strontium thioaluminate (I422), (110) plane strained biaxially by +0.8% by PBEsol+D3(BJ) => lowest optical phonon frequency at Γ (imaginary shown as negative) 55.02 1/cm
HfRuI₆ (P3̄1m), (0001) plane strained biaxially by -1.5% by r²SCAN+D3(BJ) => lowest optical phonon frequency at Γ (imaginary shown as negative) -45.29 1/cm
Cs₃SO₄H (P4̄3m) by hybrid DFT (HSE06) (remark: without LO-TO splitting) => highest phonon wavenumber at q = 0 (without LO–TO splitting) 1104 1/cm
Al₅C₃N (P6₃mc), (101̄0) plane strained biaxially by +1.5% by PET-MAD-S 1.6 (machine-learned potential) => volume 11.6 Å³/atom [experimental value: unstrained Al5C3N (P63mc): volume = 11.22 Å³/atom (diffraction)]
Rh₂AuAl (P4/mmm) by DFT (r2SCAN) => D_calc 12.22 g/cm3, average distance from each atom to its closest neighbor 2.667 Å, a-axis length 4.306 Å, cell length c 3.148 Å, average Au-site bond length (8 nearest neighbors) 2.667 Å
ZrSnO₄ (P2₁2₁2₁) by DFT (r2SCAN) => formation enthalpy -2.72 eV/atom
Cs₂CaMgP₂ (P4̄m2) by mTASK => reciprocal of the direction-averaged inverse hole effective mass 2.304 m0
YScCdAg (P4mm) by hybrid DFT (HSE06) => density of states within about 0.2 eV of the Fermi energy 0.536 states/eV per atom, mean Fermi speed 4.886 10⁵ m/s
TaWV₂S₈ (Pmm2), (010) plane strained biaxially by +1.6% by rVV10 => net spin moment 0.15 μ_B/atom
TiAsTe (C2/m) by PBEsol+DMFT => computed electronic band gap 0.00 eV
Cs2NiBr5 (I4mm) by DFT (r2SCAN) => volume 37.9 Å³/atom
hafnium diantimonide (P4/nmm) by DFT (r2SCAN) => a-axis length 4.119 Å, cell length c 8.567 Å, D_calc 9.645 g/cm3, average distance from each atom to its closest neighbor 2.969 Å
NaIF₂ (P6₃/mmc) by hybrid DFT (HSE06) => computed electronic band gap 1.86 eV
barium diazenide (C2/c) by DFT (r2SCAN) => formation enthalpy -0.66 eV/atom [experimental value: formation enthalpy = -41 kcal/mol (298 K)]
Co₂GeS₄ (I4̄2m) by hybrid DFT (HSE06) (remark: doubtful: it relaxed to a cell whose proportions differ from the given one's by over 8%) => net spin moment 0.00 μ_B/atom
Zn₆Te₅S (Cm) by r²SCAN+D3(BJ) => lowest optical phonon frequency at Γ (imaginary shown as negative) 35.55 1/cm
Ba₄Pd₂CuAuP₄ (Imm2) by DFT-LDA => volume 23.2 Å³/atom
TaPd₂ (Immm), ε_[001] = -1.5%, uniaxial by r²SCAN+SOC => volume 15.4 Å³/atom [experimental value: unstrained TaPd2 (Immm): volume = 15.36 Å³/atom (diffraction)]
AlPOS₃ (P1) by DFT-LDA => volume 19.6 Å³/atom
CaBi2O6 (P-31m), -1% biaxial strain in the (0001) plane by DFT (r2SCAN) (remark: without LO-TO splitting) => highest phonon wavenumber at q = 0 (without LO–TO splitting) 585 1/cm
Sr2AlNbO6 (Fm-3m), +1.5% uniaxial strain along [111] by M08-HX => computed direct band gap 7.594 eV
Pb₄SnSTe₄ (R3̄m) by DFT (r2SCAN) => computed direct band gap 0.696 eV
Mo₃B₄ (Immm) by DFT (PBEsol) => bulk modulus B 326 GPa
NaCa₂InCl₆ (R3) by DFT (PBEsol) => lowest optical phonon frequency at Γ (imaginary shown as negative) 52.64 1/cm, mean high-frequency relative permittivity 3.172, n_∞ (orientational average) 1.781, n_e − n_o -0.026